DFT results

formula	symmetry	case	theory	remark	result	experiment
Ga₂AlP₃	No. 8	Cm atomic arrangement with 44% mixed pairs	DFT (PBE)	-	formation energy -0.49 eV per atom	-
TiGeO₄	No. 113	-	AM05	-	hole mass (harmonic mean over directions) 1.617 m_e	-
V₆FeNi	No. 200	-	DFT (PBE)	-	density of states within about 0.2 eV of the Fermi level 0.873 states/eV per atom	-
ReTe2	Pa-3	-	DFT (PBE)	-	net magnetic moment 0.25 μB per atom	-
delta-TaN	No. 225	-	DFT (PBE)	-	volume 10.8 Å³ per atom	TaN (P6/mmm): volume 11.31 Å³/atom (diffraction)
Na	No. 229	-	DFT (PBEsol)	-	lattice constant a 4.153 Å; density 1.066 g/cm³; mean distance to the nearest neighbour 3.597 Å	a = 4.22 Å (bcc), density 970 kg/m³, or 0.97 g/cm³ (at STP)
YNi₄B	No. 191	uniaxially strained by +3% along [112̄0]	DFT (PBEsol)	-	density of states within about 0.4 eV of the Fermi level 0.578 states/eV per atom; energy relative to the unstrained cell 7.054 meV/atom; uniaxial stress, positive in tension 6.249 GPa	-
beta-GaN	-	uniaxially strained by +3% along [111]	DFT (PBE)	-	volume 12.0 Å³ per atom	unstrained GaN (P63mc): volume 11.52 Å³/atom (diffraction)
ordered Hg₀.₂₅Zn₀.₇₅Te	No. 156	-	PBE0@PBE	-	calculated band gap 1.84 eV	-
Pb3GeSn2	Imm2	+3% biaxial strain in the (010) plane	DFT (PBEsol)	-	density of states within about 0.2 eV of the Fermi level 0.225 states/eV per atom; energy relative to the unstrained cell 12.87 meV/atom; mean in-plane stress, positive in tension 1.911 GPa	-
CrFeCu₄Ge₂	No. 166	-	PET-OMat-S (machine-learned potential)	without LO-TO splitting	highest zone-center phonon frequency 220 cm⁻¹	-
NiCo₂Ge₂	No. 156	-	LAK	doubtful: it includes the strain energy of another functional's geometry	formation energy 0.20 eV per atom	-